- TaWSe4 (P-6m2): r²SCAN+rVV10 computed E_g 0.00 eV
- Ni2GeSi (Pmn21), -0.75% uniaxial strain along [001]: PBEsol V/N 12.4 A^3/atom
- ScMg2Se3F (P-6m2), +3% biaxial strain in the (0001) plane, other dimensions held: PBEsol static relative permittivity 35.4
- TaGe2Sb (R3m), +3% biaxial strain in the (0001) plane: PBE density of electronic states g(E) within roughly 0.2 eV on either side of the Fermi level 0.567 states/eV per atom, avg. Fermi velocity v_F 3.321 10⁵ m/s, E_strained − E_unstrained 11.98 meV/atom, average in-plane stress (tensile positive) 2.913 GPa
- Sc2GaN3 (P-3m1): SevenNet-0 (machine-learned potential) V/N 10.9 A^3/atom
- Ag2CaH2Cl2 (P4/mmm): r²SCAN+D3(BJ) mass density 3.793 g/cc, mean nearest-neighbour distance 2.324 angstrom, lattice parameter a 4.057 angstrom, c 8.744 angstrom, Ag-site bond length averaged over the 8 nearest neighbours 2.771 angstrom
- TiVSi4 (P2/c), +1% uniaxial strain along [100]: CHGNet 0.3.0 (machine-learned potential) V/N 13.4 A^3/atom
- PbCdSe2 (R3m): SevenNet-0 (machine-learned potential) V/N 34.4 A^3/atom
- selenium (P3121): LDA V/N 23.0 A^3/atom [experiment: volume = 26.10 Å³/atom (diffraction)]
- HfZr3O8 (R-3m): PBE V/N 11.0 A^3/atom
- ScInGaN3 (P3m1): PET-MAD-S 1.6 (machine-learned potential) lowest optical-branch frequency at the BZ center (negative for an imaginary mode) 92.10 cm^-1
- GaAl2As3 (P3m1): SevenNet-0 (machine-learned potential) incompressibility 65 GPa